How well do first-principles methods describe AuSO4 (Pbca)?

### Volume
| source | value | notes |
|---|---|---|
| lab | 14.71 Å³/atom | diffraction |
| r2SCAN+rVV10 | 14.41 Å³/atom | calculated |
| HSE06+D3 | 14.61 Å³/atom | calculated |